Calculated properties

Crystal	Symmetry	System	measured	Method	Remark	Result
BeS<sub>2</sub>	Cccm	under biaxial strain of +4.5% in the (001) plane	-	GGA-PBEsol	doubtful	static ε<sub>r</sub> 8.1
CaCdGeSe<sub>3</sub>	P-6	-	-	r²SCAN	-	volume per atom 26.5 Å^3/atom
Mg<sub>2</sub>GeO<sub>4</sub> (magnesium orthogermanate)	P-3m1	uniaxial strain ε = +1.6% along [11-20]	-	rigid-ion Morse (force field)	-	strain energy E<sub>s</sub> 0.784 meV per atom; stress along the uniaxial loading direction (positive for tension) 1.361 GPa
AsBaCdF	P4/nmm	-	-	GW (G₀W₀@PBE)	-	calculated minimum direct band gap 1.575 eV
Ge<sub>9</sub>Si	R3m	-	-	LDA	-	volume per atom 22.0 Å^3/atom
AgAsClIn	P3m1	+2% biaxial strain in (0001), no Poisson relaxation	-	LDA	doubtful: the gap is so narrow that the bands may be crossed or inverted	calculated band gap 0.13 eV
Ni11Ge2Se4	P4mm	+2.4% biaxial strain in the (001) plane	-	rev-vdW-DF2	-	average DOS within approximately ±0.4 eV of the Fermi level 0.728 states/eV per atom; strain energy E<sub>s</sub> 7.836 meV per atom; average in-plane normal stress (+ tensile, − compressive) 3.298 GPa
WC-type niobium nitride	-	-	-	PET-OMat-S (machine-learned potential)	-	energy relative to the rock-salt phase -244.8 meV per atom
Ag	Fm-3m	-	shear modulus 30.3 GPa (293 K, isotropic aggregate), Young's modulus 76 GPa (fcc, 293 K), C11 120 GPa (fcc, single crystal, 298 K), C12 94 GPa (single crystal, 300 K)	r2SCAN+D3(BJ)	-	average DOS within approximately ±0.2 eV of the Fermi level 0.253 states/eV per atom; mean magnitude of the group velocity on the Fermi surface 14.84 10⁵ m/s; G<sub>VRH</sub> 33.77 GPa; Young's modulus (Voigt–Reuss–Hill average) 92.26 GPa; single-crystal elastic constant C11 138.2 GPa; single-crystal elastic constant C12 103.0 GPa
AuCdMgY	F-43m	-	-	GGA-PBE	-	volume per atom 21.9 Å^3/atom
O<sub>9</sub>SW<sub>2</sub>	Cmmm	-	-	RPBE	-	calculated band gap 0.00 eV
cubic germanium selenide	-	-	GeSe (Pnma): volume 22.57 Å³/atom (diffraction)	GGA-PBE	-	volume per atom 22.7 Å^3/atom
AgAlGa	R-3m	-	-	PET-OMat-S (machine-learned potential)	-	G<sub>VRH</sub> 9.61 GPa; Young's modulus (Voigt–Reuss–Hill average) 27.36 GPa; single-crystal elastic constant C11 79.32 GPa; single-crystal elastic constant C12 53.34 GPa; single-crystal elastic constant C13 47.09 GPa; single-crystal elastic constant C33 80.18 GPa
CoIrNiSi<sub>6</sub>	I4mm	-	-	MACE-MPA-0 (machine-learned potential)	-	lowest ω<sub>opt</sub>(Γ) (< 0 if imaginary) 92.01 cm⁻¹
Hg<sub>2</sub>Se<sub>2</sub>TeZn	Immm	-	-	PET-MAD-S 1.6 (machine-learned potential)	-	ΔH<sub>f</sub> -0.18 eV atom⁻¹
MgO<sub>2</sub>Zn	Pmn2<sub>1</sub>	under biaxial strain of +1% in the (001) plane	-	PBE+D3(BJ)	-	strain energy E<sub>s</sub> 0.737 meV per atom; average in-plane normal stress (+ tensile, − compressive) 0.906 GPa
Al<sub>8</sub>As<sub>7</sub>P	Pmm2	-	-	PET-OMat-S (machine-learned potential)	-	K<sub>0</sub> 69 GPa
N<sub>2</sub>NbTi	P4/mmm	-	-	LDA	-	volume per atom 9.8 Å^3/atom
YFeO<sub>3</sub> (yttrium orthoferrite)	Pm-3m	-	-	GGA-PBE	-	lowest ω<sub>opt</sub>(Γ) (< 0 if imaginary) -122.7 cm⁻¹
C<sub>5</sub>Hf<sub>4</sub>Ta	R-3m	under biaxial strain of +2% in the (10-10) plane	-	GGA-PBE	-	average DOS within approximately ±0.2 eV of the Fermi level 0.208 states/eV per atom
C<sub>5</sub>Ta<sub>3</sub>Zr<sub>2</sub>	R-3m	under biaxial strain of -3.6% in the (0001) plane	-	MACE-MPA-0 (machine-learned potential)	-	strain energy E<sub>s</sub> 63.96 meV per atom; average in-plane normal stress (+ tensile, − compressive) -24.87 GPa
N<sub>3</sub>NbTa<sub>5</sub>	Cm	+2% biaxial strain in (001), no Poisson relaxation	-	r²SCAN	-	calculated band gap 0.00 eV
N<sub>4</sub>Nb<sub>2</sub>TaTi	P4/mmm	pressurized to 4.5 GPa	-	GGA-PBE	-	volume per atom 10.4 Å^3/atom
AgAuBa<sub>2</sub>Sb<sub>2</sub>	P-6m2	-	-	MACE-MPA-0 (machine-learned potential)	-	volume per atom 31.7 Å^3/atom
In2GaAlSb4	R3m, #160	-	-	LDA	doubtful: it includes the strain energy of another functional's geometry	ΔH<sub>f</sub> -0.09 eV atom⁻¹
FeKSSe	Cc	under biaxial strain of +2.4% in the (001) plane	-	GGA-PBE	not the ground state	largest Se–ligand distance in the first coordination shell 2.345 Å; out-of-plane strain normal to (001) -0.860 %
V4Mn2Ni3O18	P-1	-	-	PBE+U	-	ΔH<sub>f</sub> -1.83 eV atom⁻¹
1T-PtSe2	P-3m1	-	-	rev-vdW-DF2	-	lowest ω<sub>opt</sub>(Γ) (< 0 if imaginary) 161.7 cm⁻¹
AlGa<sub>2</sub>InSb<sub>4</sub>	Pmm2	pressurized to 2 GPa	-	r²SCAN	-	largest Ga–ligand distance in the first coordination shell 2.645 Å; volumetric change -3.524 %
AgAuSb<sub>4</sub>Sm<sub>2</sub>	P-4m2	-	-	GGA-PBEsol	not the ground state	average DOS within approximately ±0.2 eV of the Fermi level 2.157 states/eV per atom; spin polarization near the Fermi level 79.41 %; largest local spin magnetic moment μ<sub>spin</sub> 5.526 μ_B
Al<sub>2</sub>As<sub>3</sub>Ga<sub>2</sub>P	Pm	-	-	GFN1-xTB (tight binding)	without LO-TO splitting	top zone-centre optical mode 386 cm⁻¹
GaS<sub>4</sub>SbSn	-	two-dimensional crystal	-	WC	doubtful	electron affinity 4.70 eV